Relaxed structures from a DFT study of Be on Sb's site in Sb2Se3 (Pnma)

They can include metastable forms and reference structures, such as a clean host or a free molecule. Learned potentials proposed many of the starting structures, and made any amorphous part.

A periodic cell (BeSb47Se72, atomic moments summing to 0.7 μB), relaxed in r2SCAN+rVV10:
120
Lattice="0 11.9659 11.609 0 11.9659 -11.609 -12.0115 0 11.609" pbc="T T T"
Se -0.414 11.286 -7.842
Se -0.663 14.914 -7.257
Sb -1.735 12.896 -5.374
Sb -1.785 8.871 -5.321
Sb -6.403 10.909 -3.838
Se -2.506 6.956 -3.621
Se -2.549 10.891 -3.561
Se -2.526 14.828 -3.615
Sb -0.372 2.967 -2.253
Se -8.557 10.899 -2.255
Sb -0.298 6.933 -1.964
Sb -0.355 10.899 -2.027
Sb -0.34 14.862 -2.038
Sb -0.359 18.85 -2.044
Se -5.389 8.91 -1.515
Se -5.433 12.899 -1.497
Se -5.423 16.883 -1.494
Se -1.529 4.927 -0.758
Se -1.547 8.91 -0.661
Se -1.543 12.878 -0.671
Se -1.563 16.846 -0.715
Se -1.513 20.891 -0.63
Sb -7.774 8.907 -0.449
Sb -7.809 12.878 -0.426
Sb -4.274 6.934 0.401
Sb -4.289 10.915 0.421
Sb -4.295 14.89 0.432
Sb -4.282 18.889 0.415
Se -10.513 10.931 0.663
Se -6.645 6.916 1.477
Se -6.672 10.903 1.477
Se -6.666 14.888 1.507
Se -3.472 4.926 2.221
Se -3.489 8.918 2.222
Be -11.051 12.452 2.244
Se -3.487 12.895 2.227
Se -3.496 16.888 2.221
Se -3.493 20.881 2.223
Se -9.458 8.867 3.446
Se -9.56 16.803 3.432
Se -9.297 12.969 3.49
Sb -5.643 4.918 3.795
Sb -5.648 8.906 3.811
Sb -5.658 12.897 3.809
Sb -5.671 16.894 3.788
Sb -5.666 20.896 3.794
Se -0.652 10.881 4.249
Se -0.689 6.896 4.279
Se -0.656 14.88 4.27
Se -0.653 18.874 4.261
Sb -10.212 10.954 5.126
Se -4.478 14.905 5.144
Se -4.489 18.893 5.143
Se -4.487 22.882 5.147
Se -4.487 2.923 5.173
Se -4.469 6.909 5.159
Se -4.463 10.897 5.169
Sb -10.262 6.965 5.276
Sb -10.232 14.858 5.297
Sb -10.314 18.861 5.316
Sb -1.717 16.897 6.083
Sb -1.725 4.879 6.16
Sb -1.741 12.833 6.176
Sb -1.762 8.876 6.278
Se -7.579 4.923 6.407
Se -7.553 8.916 6.415
Se -7.508 12.893 6.435
Se -7.56 16.885 6.388
Se -7.569 20.879 6.401
Se -11.363 8.989 7.147
Se -11.394 4.924 7.239
Se -11.353 12.856 7.229
Se -11.388 16.892 7.297
Sb -6.461 2.918 7.801
Sb -6.39 6.91 7.773
Sb -6.342 10.894 7.786
Sb -6.357 14.9 7.77
Sb -6.383 18.88 7.752
Se -2.557 14.883 7.945
Se -2.548 6.933 8.05
Se -2.477 10.905 8.071
Se -8.531 10.906 9.332
Se -8.528 14.903 9.328
Se -8.542 18.88 9.328
Se -8.625 2.926 9.38
Se -8.554 6.915 9.351
Sb -0.29 10.911 9.673
Se -5.385 8.902 10.1
Se -5.365 12.911 10.074
Se -5.364 16.899 10.086
Se -1.444 12.965 10.935
Sb -7.747 12.908 11.13
Sb -7.752 16.903 11.139
Sb -7.797 4.938 11.175
Sb -7.769 8.922 11.152
Sb -4.249 10.909 12.033
Sb -4.257 14.909 12.019
Se -10.565 6.809 12.205
Se -10.489 10.876 12.197
Se -10.487 14.869 12.172
Se -10.474 18.839 12.16
Se -11.193 2.338 12.516
Se -6.663 6.918 13.08
Se -6.64 10.915 13.071
Se -6.636 14.9 13.066
Sb -11.68 8.846 13.515
Sb -11.674 12.873 13.533
Sb -11.65 16.887 13.52
Sb -11.69 20.909 13.486
Sb -11.834 4.716 13.658
Se -3.47 12.908 13.827
Se -9.506 8.861 15.098
Se -9.497 12.899 15.099
Se -9.492 16.88 15.102
Sb -5.643 12.908 15.38
Sb -10.275 10.875 16.879
Sb -10.267 14.89 16.911
Se -7.59 12.895 18.019
Se -11.341 8.873 18.84
Se -11.373 12.88 18.851

A periodic cell (BeSb23Se36, charge -1), relaxed in r2SCAN+rVV10:
60
Lattice="0 0 -11.609 0 -11.9659 0 -12.0115 0 0" pbc="T T T"
Sb -4.225 -8.956 -11.166
Sb -4.278 -4.978 -11.201
Sb -4.232 -0.99 -11.168
Se -10.353 -8.968 -11.017
Se -10.383 -1.077 -11.028
Se -10.496 -5.023 -10.928
Be -11.177 -10.982 -10.456
Se -6.623 -8.981 -10.141
Se -6.643 -4.992 -10.122
Se -6.63 -1.007 -10.14
Sb -11.682 -7.068 -9.671
Sb -11.699 -2.954 -9.697
Se -3.468 -10.968 -9.354
Se -3.468 -6.976 -9.366
Se -3.465 -2.99 -9.371
Se -9.997 -10.988 -8.345
Se -9.552 -6.987 -8.034
Se -9.575 -3.005 -8.049
Sb -5.655 -10.942 -7.821
Sb -5.641 -6.947 -7.782
Sb -5.634 -2.975 -7.783
Se -0.805 -8.941 -7.224
Se -0.736 -4.987 -7.194
Se -0.815 -1.023 -7.214
Sb -10.367 -9.098 -6.43
Se -4.472 -8.952 -6.439
Se -4.449 -4.958 -6.428
Se -4.473 -0.957 -6.439
Sb -10.374 -0.928 -6.429
Sb -10.347 -5.009 -6.203
Sb -1.752 -7.031 -5.305
Sb -1.759 -2.924 -5.307
Se -7.584 -11.012 -5.225
Sb -1.791 -10.953 -5.199
Se -7.546 -7.021 -5.2
Se -7.546 -3.037 -5.201
Se -11.385 -10.966 -4.281
Se -11.379 -7.008 -4.26
Se -11.388 -2.974 -4.262
Sb -6.365 -9.025 -3.88
Sb -6.366 -1.025 -3.875
Sb -6.383 -5.023 -3.816
Se -2.537 -4.979 -3.457
Se -2.501 -9.016 -3.371
Se -2.5 -0.931 -3.376
Se -8.519 -8.989 -2.28
Se -8.565 -5.005 -2.266
Se -8.521 -1.012 -2.279
Sb -0.34 -4.976 -2.044
Sb -0.24 -8.942 -1.876
Sb -0.233 -0.999 -1.904
Se -5.329 -10.977 -1.534
Se -5.347 -6.986 -1.514
Se -5.361 -3.001 -1.519
Se -1.483 -6.97 -0.574
Se -1.482 -2.955 -0.599
Sb -7.701 -10.985 -0.479
Sb -7.745 -7.019 -0.468
Sb -7.755 -2.996 -0.466
Se -1.11 -10.957 -0.205

A periodic cell (BeSb23Se36, charge -1), relaxed in r2SCAN+rVV10 with forces of up to 0.17 eV/Å left:
60
Lattice="0 0 -11.609 0 -11.9659 0 -12.0115 0 0" pbc="T T T"
Sb -4.324 -4.967 -11.168
Se -10.432 -1.207 -11.173
Sb -4.305 -0.973 -11.182
Sb -4.285 -8.961 -11.141
Se -10.473 -5.026 -11.029
Se -10.567 -9.036 -10.857
Se -6.687 -8.965 -10.112
Se -6.679 -4.976 -10.075
Se -6.691 -1.008 -10.122
Sb -11.627 -2.977 -9.765
Sb -11.681 -6.974 -9.669
Se -3.509 -10.959 -9.362
Se -3.497 -6.975 -9.352
Se -3.473 -2.975 -9.372
Be -11.021 -10.04 -9.039
Se -9.428 -11.062 -8.077
Se -9.505 -6.937 -8.057
Se -9.544 -2.986 -8.071
Sb -5.678 -10.917 -7.782
Sb -5.664 -6.933 -7.774
Sb -5.635 -2.952 -7.801
Se -0.461 -9.193 -7.591
Se -0.66 -4.982 -7.246
Se -0.669 -0.977 -7.249
Se -4.482 -8.945 -6.425
Se -4.478 -4.947 -6.425
Se -4.477 -0.943 -6.439
Sb -10.198 -9.02 -6.279
Sb -10.282 -4.999 -6.228
Sb -10.282 -1.017 -6.24
Sb -1.718 -2.875 -5.453
Sb -1.719 -11.007 -5.303
Sb -1.769 -6.891 -5.33
Se -7.557 -7.025 -5.169
Se -7.53 -3.004 -5.176
Se -7.512 -11.01 -5.137
Se -11.371 -7.036 -4.375
Se -11.326 -10.935 -4.313
Se -11.391 -3.001 -4.301
Sb -6.379 -8.997 -3.802
Sb -6.416 -5.002 -3.77
Sb -6.31 -1.047 -3.797
Se -2.52 -5.025 -3.583
Se -2.477 -0.953 -3.571
Se -2.534 -8.958 -3.516
Se -8.608 -4.989 -2.266
Se -8.521 -0.986 -2.276
Se -8.569 -8.967 -2.234
Sb -0.344 -4.995 -2.015
Sb -0.442 -9.021 -1.913
Sb -0.248 -0.977 -1.837
Se -5.407 -10.961 -1.474
Se -5.413 -6.958 -1.478
Se -5.398 -3.003 -1.516
Se -1.583 -3.006 -0.721
Se -1.55 -6.956 -0.594
Se -1.528 -11.012 -0.527
Sb -7.796 -10.951 -0.423
Sb -7.799 -6.97 -0.424
Sb -7.859 -2.923 -0.446

A periodic cell (BeSb23Se36, charge +1), relaxed in r2SCAN+rVV10 with forces of up to 0.10 eV/Å left:
60
Lattice="0 0 -11.609 0 -11.9659 0 -12.0115 0 0" pbc="T T T"
Sb -4.262 -4.972 -11.194
Sb -4.237 -0.972 -11.197
Sb -4.258 -8.957 -11.147
Se -10.445 -8.85 -11.029
Be -11.582 -10.638 -10.883
Se -10.597 -4.992 -10.863
Se -6.632 -8.966 -10.087
Se -6.637 -4.975 -10.128
Se -6.591 -0.984 -10.113
Se -10.497 -0.354 -10.102
Sb -11.829 -7.035 -9.741
Se -3.429 -10.968 -9.375
Se -3.469 -6.954 -9.358
Se -3.428 -2.981 -9.385
Sb -11.781 -3.053 -9.304
Se -9.427 -11.292 -8.214
Se -9.583 -7.042 -8.11
Se -9.489 -3.029 -8.037
Sb -5.62 -10.955 -7.856
Sb -5.634 -6.95 -7.783
Sb -5.578 -2.973 -7.771
Se -0.758 -9.077 -7.361
Se -0.639 -4.93 -7.34
Se -0.658 -1.043 -7.191
Sb -10.407 -9.007 -6.354
Se -4.491 -8.942 -6.43
Se -4.449 -4.959 -6.396
Se -4.469 -0.96 -6.397
Sb -10.212 -5.128 -6.331
Sb -10.251 -1.052 -6.203
Sb -1.777 -10.973 -5.403
Sb -1.76 -3.005 -5.365
Sb -1.788 -7.082 -5.345
Se -7.633 -11.004 -5.238
Se -7.581 -6.994 -5.201
Se -7.572 -3.041 -5.198
Se -11.303 -7.077 -4.49
Se -11.404 -10.967 -4.324
Se -11.406 -3.044 -4.216
Sb -6.442 -9.012 -3.851
Sb -6.475 -1.012 -3.853
Sb -6.396 -5.023 -3.808
Se -2.519 -8.986 -3.535
Se -2.433 -5.077 -3.527
Se -2.496 -0.992 -3.504
Se -8.573 -8.983 -2.254
Sb -0.214 -1.104 -2.265
Se -8.577 -4.981 -2.228
Se -8.622 -0.998 -2.206
Sb -0.293 -8.888 -1.999
Sb -0.298 -4.978 -1.884
Se -5.351 -10.959 -1.525
Se -5.367 -6.985 -1.528
Se -5.409 -2.985 -1.501
Se -1.278 -10.91 -0.56
Se -1.578 -6.977 -0.59
Se -1.382 -2.93 -0.643
Sb -7.743 -6.993 -0.462
Sb -7.719 -10.984 -0.449
Sb -7.768 -3.023 -0.415

A periodic cell (BeSb23Se36, charge +1), relaxed in HSE06:
60
Lattice="0 0 -11.609 0 -11.9659 0 -12.0115 0 0" pbc="T T T"
Sb -4.312 -4.947 -11.217
Sb -4.276 -8.952 -11.132
Sb -4.287 -0.984 -11.125
Se -10.615 -5.084 -10.943
Se -10.476 -1.121 -10.889
Se -11.668 -9.939 -10.704
Se -6.609 -8.969 -10.081
Se -6.624 -4.977 -10.094
Se -6.648 -0.976 -10.095
Sb -11.762 -3.019 -9.724
Se -3.474 -10.957 -9.372
Se -3.46 -6.959 -9.391
Sb -11.858 -6.823 -9.353
Se -3.491 -2.963 -9.383
Be -11.192 -11.597 -9.339
Se -9.427 -10.851 -8.201
Se -9.558 -7.083 -8.211
Se -9.508 -3.037 -8.168
Sb -5.583 -10.927 -7.78
Sb -5.566 -6.93 -7.77
Sb -5.584 -2.949 -7.751
Se -0.447 -0.677 -7.767
Se -0.627 -5.062 -7.385
Se -0.694 -8.947 -7.186
Sb -10.223 -0.91 -6.49
Sb -10.219 -9.036 -6.385
Se -4.465 -8.928 -6.392
Se -4.448 -4.938 -6.41
Sb -10.226 -4.827 -6.358
Se -4.477 -0.956 -6.387
Sb -1.683 -7.052 -5.498
Sb -1.67 -10.986 -5.346
Se -7.588 -6.994 -5.19
Se -7.585 -3.023 -5.16
Se -7.572 -10.989 -5.142
Sb -1.813 -2.872 -5.101
Se -11.297 -2.937 -4.566
Se -11.288 -11.017 -4.413
Se -11.407 -6.936 -4.272
Sb -6.499 -8.982 -3.782
Sb -6.461 -5.014 -3.806
Sb -6.438 -1.01 -3.792
Se -2.428 -9.047 -3.632
Se -2.488 -4.812 -3.524
Se -2.351 -0.907 -3.378
Sb -0.191 -8.739 -2.344
Se -8.595 -8.946 -2.164
Se -8.56 -4.989 -2.183
Se -8.54 -1 -2.181
Sb -0.332 -4.882 -1.952
Sb -0.101 -0.985 -1.748
Se -5.433 -10.953 -1.489
Se -5.411 -6.964 -1.451
Se -5.395 -2.987 -1.468
Se -1.489 -6.938 -0.85
Se -1.273 -10.844 -0.552
Se -1.506 -2.892 -0.566
Sb -7.755 -10.966 -0.401
Sb -7.752 -6.933 -0.387
Sb -7.741 -2.971 -0.384

A periodic cell (BeSb23Se36, net moment 1 μB), relaxed in HSE06 with forces of up to 0.12 eV/Å left:
60
Lattice="0 0 -11.609 0 -11.9659 0 -12.0115 0 0" pbc="T T T"
Sb -4.297 -4.902 -11.177
Sb -4.301 -8.914 -11.148
Sb -4.281 -0.93 -11.149
Se -10.576 -5.185 -10.986
Se -10.523 -1.034 -10.878
Se -11.224 -9.631 -10.674
Se -6.629 -8.925 -10.071
Se -6.631 -4.941 -10.092
Se -6.639 -0.947 -10.104
Sb -11.685 -3.054 -9.728
Sb -11.821 -7.189 -9.561
Se -3.492 -10.921 -9.376
Se -3.485 -6.93 -9.38
Se -3.492 -2.929 -9.38
Be -11.055 -11.461 -9.325
Se -9.335 -10.91 -8.086
Se -9.599 -7.095 -8.149
Se -9.511 -3.097 -8.122
Sb -5.607 -10.896 -7.787
Sb -5.595 -6.906 -7.78
Sb -5.593 -2.91 -7.76
Se -0.405 -0.642 -7.776
Se -0.678 -5.033 -7.297
Se -0.661 -8.965 -7.21
Sb -10.212 -0.987 -6.477
Se -4.484 -8.903 -6.413
Se -4.473 -4.905 -6.41
Se -4.479 -0.917 -6.402
Sb -10.23 -9.045 -6.31
Sb -10.304 -4.976 -6.32
Sb -1.661 -7.002 -5.514
Sb -1.689 -11.009 -5.38
Se -7.582 -6.972 -5.156
Sb -1.758 -3.016 -5.23
Se -7.552 -10.966 -5.111
Se -7.568 -2.97 -5.14
Se -11.312 -2.958 -4.477
Se -11.336 -11.034 -4.379
Se -11.401 -6.976 -4.298
Sb -6.481 -8.956 -3.754
Sb -6.452 -4.975 -3.789
Sb -6.415 -0.985 -3.769
Se -2.494 -9.068 -3.666
Se -2.468 -4.894 -3.564
Se -2.422 -0.989 -3.492
Se -8.592 -8.925 -2.162
Sb -0.329 -8.927 -2.237
Se -8.557 -4.944 -2.18
Se -8.535 -0.957 -2.175
Sb -0.306 -4.958 -1.961
Sb -0.265 -0.97 -1.909
Se -5.414 -2.957 -1.451
Se -5.443 -10.917 -1.448
Se -5.416 -6.924 -1.448
Se -1.513 -6.987 -0.791
Se -1.391 -10.891 -0.642
Se -1.487 -2.947 -0.603
Sb -7.787 -10.93 -0.386
Sb -7.762 -6.884 -0.389
Sb -7.765 -2.924 -0.377

A periodic cell (BeSb23Se36, charge -1), relaxed in HSE06:
60
Lattice="0 0 -11.609 0 -11.9659 0 -12.0115 0 0" pbc="T T T"
Sb -4.298 -8.953 -11.157
Sb -4.308 -4.96 -11.179
Sb -4.297 -0.966 -11.164
Se -10.556 -9.127 -10.979
Se -10.565 -0.914 -10.989
Se -10.508 -5.023 -10.923
Se -6.659 -8.971 -10.113
Se -6.653 -4.981 -10.111
Se -6.658 -0.99 -10.119
Be -10.503 -11.008 -9.891
Sb -11.599 -7.101 -9.592
Sb -11.599 -2.946 -9.599
Se -3.529 -10.952 -9.38
Se -3.512 -6.966 -9.38
Se -3.507 -2.975 -9.385
Se -9.486 -10.988 -8.01
Se -9.496 -7.026 -8.015
Se -9.5 -2.981 -8.021
Sb -5.655 -10.931 -7.804
Sb -5.627 -6.937 -7.791
Sb -5.618 -2.956 -7.789
Se -0.643 -8.99 -7.273
Se -0.614 -4.989 -7.33
Se -0.644 -0.984 -7.267
Se -4.498 -8.94 -6.449
Se -4.484 -4.946 -6.44
Se -4.493 -0.952 -6.445
Sb -10.292 -9.016 -6.266
Sb -10.289 -1.005 -6.271
Sb -10.315 -5.013 -6.21
Sb -1.727 -10.961 -5.377
Sb -1.712 -7.007 -5.433
Sb -1.714 -2.938 -5.436
Se -7.533 -10.999 -5.119
Se -7.552 -7.011 -5.141
Se -7.548 -3.018 -5.143
Se -11.383 -6.977 -4.353
Se -11.39 -3.011 -4.352
Se -11.396 -10.975 -4.324
Sb -6.407 -9 -3.778
Sb -6.434 -5.016 -3.77
Sb -6.403 -1.031 -3.78
Se -2.505 -8.944 -3.617
Se -2.505 -4.977 -3.614
Se -2.505 -1.011 -3.612
Se -8.535 -8.978 -2.211
Se -8.562 -4.991 -2.203
Se -8.533 -1.005 -2.211
Sb -0.434 -4.959 -2.031
Sb -0.426 -0.933 -1.959
Sb -0.44 -8.992 -1.948
Se -5.395 -10.964 -1.473
Se -5.429 -6.968 -1.457
Se -5.428 -2.995 -1.454
Se -1.646 -10.956 -0.666
Se -1.536 -6.966 -0.618
Se -1.534 -2.954 -0.631
Sb -7.758 -10.984 -0.434
Sb -7.789 -7 -0.405
Sb -7.791 -2.996 -0.404

A periodic cell (BeSb23Se36, charge +1), relaxed in DD-RSH-CAM:
60
Lattice="0 0 -11.609 0 -11.9659 0 -12.0115 0 0" pbc="T T T"
Sb -4.301 -4.952 -11.209
Sb -4.28 -8.959 -11.134
Sb -4.284 -0.986 -11.133
Se -10.62 -5.1 -10.944
Se -10.479 -1.113 -10.894
Se -11.623 -9.927 -10.699
Se -6.618 -8.968 -10.075
Se -6.628 -4.979 -10.097
Se -6.65 -0.981 -10.101
Sb -11.774 -3.015 -9.725
Se -3.466 -10.959 -9.37
Se -3.458 -6.964 -9.388
Sb -11.912 -6.864 -9.381
Se -3.479 -2.964 -9.384
Be -11.168 -11.597 -9.328
Se -9.42 -10.854 -8.192
Se -9.597 -7.078 -8.208
Se -9.511 -3.047 -8.174
Sb -5.595 -10.93 -7.786
Sb -5.579 -6.93 -7.763
Sb -5.588 -2.947 -7.752
Se -0.449 -0.677 -7.759
Se -0.65 -5.049 -7.379
Se -0.7 -8.936 -7.195
Sb -10.215 -0.934 -6.489
Sb -10.231 -9.031 -6.359
Se -4.467 -8.931 -6.387
Sb -10.234 -4.87 -6.371
Se -4.448 -4.935 -6.396
Se -4.47 -0.954 -6.384
Sb -1.694 -7.01 -5.48
Sb -1.686 -10.967 -5.355
Se -7.586 -6.995 -5.2
Se -7.578 -3.022 -5.174
Se -7.571 -10.997 -5.15
Sb -1.796 -2.881 -5.1
Se -11.284 -2.935 -4.542
Se -11.302 -11.007 -4.396
Se -11.395 -6.92 -4.286
Sb -6.493 -8.987 -3.785
Sb -6.453 -5.012 -3.806
Sb -6.423 -1.015 -3.796
Se -2.442 -9.038 -3.616
Se -2.463 -4.828 -3.517
Se -2.361 -0.891 -3.374
Sb -0.182 -8.752 -2.349
Se -8.609 -8.95 -2.176
Se -8.574 -4.99 -2.192
Se -8.547 -0.996 -2.192
Sb -0.286 -4.891 -1.915
Sb -0.097 -0.974 -1.788
Se -5.431 -10.954 -1.493
Se -5.41 -6.964 -1.454
Se -5.395 -2.99 -1.47
Se -1.485 -6.941 -0.828
Se -1.497 -2.884 -0.575
Se -1.24 -10.785 -0.545
Sb -7.762 -10.971 -0.405
Sb -7.761 -6.935 -0.396
Sb -7.753 -2.975 -0.394

A periodic cell (BeSb23Se36, net moment 1 μB), relaxed in DD-RSH-CAM with forces of up to 0.13 eV/Å left:
60
Lattice="0 0 -11.609 0 -11.9659 0 -12.0115 0 0" pbc="T T T"
Sb -4.29 -8.907 -11.155
Sb -4.291 -4.91 -11.181
Sb -4.272 -0.929 -11.158
Se -10.57 -5.19 -10.993
Se -10.517 -1.031 -10.882
Se -11.233 -9.637 -10.673
Se -6.625 -8.926 -10.063
Se -6.628 -4.934 -10.076
Se -6.631 -0.946 -10.09
Sb -11.695 -3.053 -9.734
Sb -11.83 -7.199 -9.568
Se -3.497 -10.918 -9.374
Se -3.484 -6.927 -9.367
Se -3.498 -2.931 -9.376
Be -11.051 -11.459 -9.325
Se -9.332 -10.91 -8.087
Se -9.598 -7.089 -8.147
Se -9.501 -3.096 -8.132
Sb -5.615 -10.893 -7.778
Sb -5.607 -6.905 -7.769
Se -0.405 -0.645 -7.779
Sb -5.602 -2.908 -7.746
Se -0.68 -5.029 -7.302
Se -0.664 -8.96 -7.215
Sb -10.205 -0.998 -6.47
Se -4.485 -8.899 -6.401
Se -4.472 -4.906 -6.401
Se -4.475 -0.913 -6.392
Sb -10.233 -9.04 -6.298
Sb -10.297 -4.98 -6.325
Sb -1.679 -6.999 -5.5
Sb -1.694 -11.003 -5.387
Se -7.585 -6.967 -5.169
Se -7.567 -2.966 -5.151
Sb -1.755 -3.026 -5.232
Se -7.553 -10.966 -5.121
Se -11.306 -2.949 -4.465
Se -11.334 -11.04 -4.371
Se -11.395 -6.976 -4.296
Sb -6.473 -8.954 -3.769
Sb -6.44 -4.972 -3.797
Sb -6.402 -0.984 -3.78
Se -2.506 -9.058 -3.658
Se -2.477 -4.907 -3.556
Se -2.422 -0.987 -3.494
Se -8.585 -8.923 -2.164
Sb -0.327 -8.941 -2.24
Se -8.558 -4.94 -2.19
Se -8.533 -0.957 -2.188
Sb -0.289 -4.961 -1.957
Sb -0.258 -0.973 -1.908
Se -5.454 -10.91 -1.454
Se -5.419 -6.926 -1.466
Se -5.414 -2.956 -1.465
Se -1.505 -6.991 -0.784
Se -1.413 -10.9 -0.65
Se -1.488 -2.953 -0.596
Sb -7.803 -10.936 -0.378
Sb -7.767 -6.88 -0.384
Sb -7.77 -2.923 -0.376

A periodic cell (BeSb23Se36, charge -1), relaxed in DD-RSH-CAM:
60
Lattice="0 0 -11.609 0 -11.9659 0 -12.0115 0 0" pbc="T T T"
Sb -4.292 -8.954 -11.164
Sb -4.299 -4.963 -11.181
Sb -4.292 -0.967 -11.169
Se -10.552 -9.126 -10.984
Se -10.558 -0.919 -10.994
Se -10.515 -5.025 -10.929
Se -6.655 -8.972 -10.101
Se -6.649 -4.98 -10.101
Se -6.654 -0.989 -10.106
Be -10.496 -11.01 -9.899
Sb -11.615 -7.104 -9.591
Sb -11.614 -2.946 -9.596
Se -3.536 -10.952 -9.375
Se -3.515 -6.969 -9.371
Se -3.509 -2.974 -9.379
Se -9.474 -10.987 -8.018
Se -9.495 -7.026 -8.022
Se -9.493 -2.982 -8.03
Sb -5.668 -10.931 -7.794
Sb -5.636 -6.936 -7.779
Sb -5.626 -2.953 -7.777
Se -0.648 -8.984 -7.273
Se -0.616 -4.99 -7.332
Se -0.649 -0.986 -7.267
Se -4.498 -8.941 -6.441
Se -4.481 -4.944 -6.429
Se -4.492 -0.949 -6.434
Sb -10.288 -9.016 -6.265
Sb -10.285 -1.005 -6.272
Sb -10.301 -5.01 -6.216
Sb -1.736 -10.96 -5.378
Sb -1.72 -7.008 -5.43
Sb -1.723 -2.938 -5.434
Se -7.555 -7.014 -5.153
Se -7.549 -3.017 -5.155
Se -7.536 -11 -5.129
Se -11.379 -6.979 -4.355
Se -11.387 -3.009 -4.352
Se -11.396 -10.977 -4.32
Sb -6.397 -9.002 -3.791
Sb -6.425 -5.017 -3.785
Sb -6.394 -1.03 -3.792
Se -2.515 -8.95 -3.608
Se -2.507 -4.974 -3.612
Se -2.509 -1.006 -3.604
Se -8.529 -8.98 -2.219
Se -8.553 -4.99 -2.207
Se -8.529 -1.002 -2.22
Sb -0.423 -4.959 -2.03
Sb -0.417 -0.931 -1.952
Sb -0.432 -8.991 -1.943
Se -5.396 -10.963 -1.486
Se -5.437 -6.966 -1.47
Se -5.436 -2.998 -1.466
Se -1.649 -10.955 -0.66
Se -1.533 -6.964 -0.606
Se -1.533 -2.955 -0.623
Sb -7.76 -10.984 -0.43
Sb -7.799 -7.003 -0.399
Sb -7.803 -2.99 -0.397
